First-principles data

HSEsol gives ScYAl2O6 (space group R32) a calculated minimum direct band gap of 5.838 eV.

PBE0@PBE predicts that InGaAlP3 (space group Imm2) (+2% (001) biaxial strain) has a calculated minimum direct band gap of 2.598 eV.

Measurements on CdSnO3 (Pnma) find a band gap of 3.0 eV (powder). GGA-PBE predicts that cadmium metastannate (space group C2/m) has a calculated minimum direct band gap of 0.353 eV.

HSE06@PBE predicts that HfZrS2Se2 (space group P-3m1) (uniaxial strain ε = +1% along [1-100]) has a calculated minimum direct band gap of 1.673 eV.

Measurements on Ga0.75Al0.25As (alloy, F-43m) find a band gap of 1.81 eV (film, 300 K, direct, reflectivity). HSE06 gives Ga3AlAs4 (space group Amm2) (+2.25% shear strain between [100] and [010]) a calculated minimum direct band gap of 1.298 eV.

LDA predicts that Pb2OS (space group P-4m2) (remark: doubtful: the gap is so narrow that the bands may be crossed or inverted) has a calculated minimum direct band gap of 0.296 eV.

HSE06@PBE predicts that aluminum niobate (space group Imm2) (+3% (001) biaxial strain) has a calculated minimum direct band gap of 5.728 eV.

HSE06@PBE predicts that Na3BaLuSe4 (space group P-43m) (uniaxial strain ε = +1.5% along [001]) has a calculated minimum direct band gap of 3.403 eV.

optB88-vdW predicts that Ba2SnTiO6 (space group P4/mmm) has a calculated minimum direct band gap of 2.521 eV.

GW (G₀W₀@PBE) gives ordered AlSb0.25As0.75 (space group P-43m) a calculated minimum direct band gap of 1.262 eV.

HSE06@PBE predicts that BaSrHf2O6 (space group P4/mmm) ([001], [110] shear strain component = +6.75%) has a calculated minimum direct band gap of 5.258 eV.

HSE06@PBE gives Ge3Si3N8 (space group R3) a calculated minimum direct band gap of 4.430 eV.